| Compound | Space group | Case | experimental value | Method | Remark | Result |
|---|---|---|---|---|---|---|
| YI<sub>3</sub> (yttrium(III) iodide) | R-3, rhombohedral | - | - | HSE06 hybrid DFT | - | calculated band-gap energy 3.67 eV |
| LiGaSe<sub>2</sub> (LGSe) | P3m1, trigonal | - | LiGaSe2 (Pna21): volume = 22.98 Å³/atom (diffraction) | r²SCAN+rVV10 | - | volume per atom 22.9 Å³/atom |
| Sm4IrTl | F-43m | (311) surface | - | r2SCAN meta-GGA | - | γ<sub>surf</sub> 1.10 J/m2 |
| Fe<sub>4</sub>CoZn<sub>4</sub> | I4/mmm, tetragonal | - | - | r2SCAN meta-GGA | - | E<sub>f</sub> 0.00 eV per atom |
| MnTaW<sub>6</sub>Se<sub>16</sub> | Amm2, orthorhombic | - | - | r2SCAN meta-GGA | - | magnetic moment 0.00 μ_B/atom |
| Nb2Si | Fddd | - | - | r2SCAN meta-GGA | - | G-modulus 117 GPa; modulus of elasticity 294 GPa |
| In2Ge2O7 | P21/c | (010) surface | - | band alignment in G0W0 (on r²SCAN's bands) | about 0.5 eV more on a face of like energy | G₀W₀ ionisation potential (IP) 9.59 eV; depth of the G0W0 conduction band minimum below the vacuum level at the most stable surface 5.13 eV |
| CoRuP<sub>2</sub> | Pmc2<sub>1</sub>, orthorhombic | - | - | r2SCAN meta-GGA | - | E<sub>f</sub> -0.56 eV per atom |